Crystal  Symmetry  System  Functional  Remark  Result  measured
Mg3 S1 Te2  C2/m  -  LAK  doubtful: it includes the strain energy of another functional's geometry  formation enthalpy -0.98 eV atom⁻¹  -
ordered Ta₀.₂₅Nb₀.₇₅C  Pm3̄m  neutral Ta vacancy, calculated in a cell of 32 atoms  DFT (r2SCAN)  -  density of electronic states g(E) within roughly 0.4 eV on either side of the Fermi level 0.320 states/eV per atom  -
Pt1 Zn1 Zr4  -  (100) surface slab, approximately 11 Å in thickness, {001}-oriented in the parent tetragonal frame, tantalum in place of the outermost zirconium  DFT (PBEsol)  -  average nearest-neighbour interatomic distance 2.732 angstrom; out-of-plane distance between the outermost atoms 9.090 angstrom; shortest interatomic distance between a substituted site and the remainder of the film 2.681 angstrom  -
(100)-oriented ordered CrAs₀.₅Sb₀.₅ surface  Pmn2₁  3.6 Å thin film  DFT-LDA  -  density of electronic states g(E) within roughly 0.2 eV on either side of the Fermi level 0.545 states/eV per atom; electron spin polarization in an energy window around EF 23.21 %; maximum local spin moment 3.161 Bohr magnetons  -
P1 S3 Ti1  R3̄  -  optB86b-vdW  -  electronic DOS g(EF) 0.591 states/eV per atom  -
BN  P-6m2  sheet, 4 layers  HSE06@PBE  doubtful  CBM depth below vacuum 1.00 eV  BN (cubic, F-43m): electron affinity = -0.3 eV
(110)-oriented cubic calcium fluoride surface  -  9.4 Å thin film  HSE06@PBE  -  calculated direct band gap 7.633 eV  bulk CaF2 (Fm-3m): smallest direct gap = 12.1 eV (far-UV reflectance)
Co1 Ir4 Ni1 Pt2 Si8  Cm  -  DFT (PBEsol)  -  mean atomic volume 13.8 Å³ per atom  -
Ge5 Si1  Imm2  -  PET-MAD-S 1.6 (machine-learned potential)  -  mean atomic volume 22.4 Å³ per atom  -
RuAsP  Pmn21  -  hybrid DFT (HSE06)  -  calculated direct band gap 1.539 eV  -
Na1 Sb1  P2₁/c  neutral Sb vacancy (site 2 of 2), 32-atom cell, Sb-rich growth conditions  DFT (r2SCAN)  -  formation energy 1.21 eV  -
(100)-oriented tetragonal hafnium dihydride surface  -  6.9 Å thin film  DFT (PBEsol)  -  workfunction 3.25 eV  -
(001)-oriented Ge5 Si1 Ta3 surface  C2  6.7 Å thin film  DFT (PBEsol)  -  calculated VBM–CBM gap 0.00 eV  -
B8 La1 Lu1  Pmc2₁  -  DFT (PBE)  -  density of electronic states g(E) within roughly 0.4 eV on either side of the Fermi level 0.121 states/eV per atom  -
molybdenum diselenide (MoSe₂)  -  two-dimensional crystal  DFT (PBE)  -  ionization potential (IP) 5.29 eV  -
Ge1 N8 Si3 Zr2  Pm  -  DFT (PBE)  doubtful: the cell and its end members may not have kept one structure  energy of mixing ΔE_mix (reference states: Ge₃Si₃N₈ and Zr₃Si₃N₈, both in space group Pm) -7.854 meV/atom  -